Computed values

Crystal	Space group	System	Theory	Result	expt.
tetragonal Ag2HgGeTe4	I-4	-	r2SCAN	calculated density 6.42 g/cm^3; energy above the convex hull of competing phases -10 meV atom⁻¹; atomisation energy per atom 2.52 eV per atom	-
Mg2SnO4	Imma	-	HSE06	calculated minimum direct band gap 3.29 eV	-
tetragonal ordered Mg0.25Zn0.75S	I-42m	-	r2SCAN	calculated density 3.56 g/cm^3; energy above the convex hull of competing phases 17 meV atom⁻¹; atomisation energy per atom 3.38 eV per atom	-
δ-CaTeO3	-	-	r2SCAN+rVV10	atomic volume 16.8 Å³ per atom	CaTeO3 (P-1): volume = 16.41 Å³/atom (200 K, diffraction)
tetragonal Th2MgGa2	P4/mbm	-	r2SCAN	lowest antisite pair formation energy 1.69 eV	-
tetragonal KLaTe4	P4/nbm	-	r2SCAN	calculated density 5.20 g/cm^3; energy above the convex hull of competing phases 3 meV atom⁻¹; atomisation energy per atom 3.50 eV per atom	-
SrNiSi3	I4mm	(100) surface	r2SCAN	E_ads(H) from r2SCAN -0.356 eV	-
FeNi8	I4/mmm	(211) surface	r2SCAN	E_surf 2.52 J m-2	-